DFT results

With DFT-PBEsol, we obtain for Al2AsSb (P3m1) (remark: doubtful: it includes the strain energy of another functional's geometry) a formation energy per atom of -0.23 eV/atom.
With MACE-MPA-0 (machine-learned potential), we obtain for TaNbSe$_5$ (No. 107) (remark: without LO-TO splitting) a highest phonon wavenumber at q = 0 (without LO–TO splitting) of 273 cm⁻¹.
Calculations on HfLiGa (No. 187) with AM05 (remark: doubtful: it includes the strain energy of another functional's geometry) yield a formation energy per atom of -0.20 eV/atom.
Calculations on beta-Mg$_3$As$_2$ with DFT-r2SCAN (remark: without LO-TO splitting) yield a highest phonon wavenumber at q = 0 (without LO–TO splitting) of 292 cm⁻¹.
Calculations on HfAlCSi (No. 160) with PET-OMat-S (machine-learned potential) yield a formation energy per atom of -0.27 eV/atom.
With DFT-PBEsol, we obtain for IrCoAl$_2$ (No. 123) ([110] axis strained uniaxially by -1%) a length of lattice vector a of 2.910 Å, a c of 5.811 Å, a D$_{calc}$ of 10.30 g/cm³, an average nearest-neighbor distance of 2.484 Å, a distance from cobalt to the closest atom in its first coordination shell of 2.458 Å and a maximum first-shell bond length around cobalt of 2.478 Å.
With GLLB-SC, we obtain for Mg$_2$CdHgTe$_4$ (No. 8) (+2% (010) biaxial strain, out-of-plane dimension fixed) a conduction-band effective mass of 0.14 m_e.
Calculations on Cd$_2$Hg$_2$ZnTe$_5$ (No. 44) with PET-OMat-S (machine-learned potential) yield a lowest zone-centre optic mode frequency (negative when imaginary) of 22.56 cm⁻¹.
With PBEsol+D3, we obtain for ferroelectric NaNO$_2$ ([010] axis strained uniaxially by +2%) a volume per atom of 12.9 A^3/atom. Measurements on unstrained NaNO2 (Imm2) find a volume of 13.92 Å³/atom (diffraction).
Calculations on W$_2$Mo$_2$SeTe$_7$ (No. 156) (+2% (0001) biaxial strain, out-of-plane dimension fixed) with rev-vdW-DF2 yield an average nearest-neighbor distance of 2.724 Å, a distance from tungsten to the closest atom in its first coordination shell of 2.601 Å and a maximum first-shell bond length around tungsten of 2.759 Å.
Calculations on HgCdS$_2$ (No. 186) with DFT-PBEsol yield a formation energy per atom of -0.39 eV/atom.
Calculations on Hf$_2$ZrSnO$_8$ (No. 1) ([001] axis strained uniaxially by +1.6%) with DFT-PBEsol yield a calculated E$_g$ (direct) of 3.522 eV.
Calculations on Sr$_3$Fe$_2$O$_5$Br$_2$ (No. 139) (+1.5% (001) biaxial strain, out-of-plane dimension fixed) with PBE+D3(BJ) (remark: not the ground state) yield a near-Fermi-level density of states (DOS, window half-width ≈ 0.4 eV) of 0.329 states/eV per atom, a spin polarisation near the Fermi level of -23.69 %, a largest atomic spin magnetic moment of 3.074 μB, an E(ε) − E(0) of 4.536 meV per atom and a mean in-plane stress σ$_∥$ (positive = tensile) of 2.828 GPa. As measured, unstrained Sr3Fe2O5Br2 (I4/mmm) has an ordered moment of 4.08 μB (for Fe, 4 K, neutron powder diffraction).
Calculations on Sn$_3$SiGe$_2$ (No. 44) (biaxial ε$_∥$ = -1%, (001) plane) with DFT-PBEsol yield a volume per atom of 27.6 A^3/atom.
Calculations on In$_6$AsSb$_5$ (No. 156) (biaxial ε$_∥$ = +2%, (0001) plane) with PBEsol+D3(BJ) yield a volume per atom of 33.8 A^3/atom.
With rigid-ion Morse (force field), we obtain for Mg$_4$Zn$_3$O$_7$ (No. 8) a lowest zone-centre optic mode frequency (negative when imaginary) of 140.4 cm⁻¹.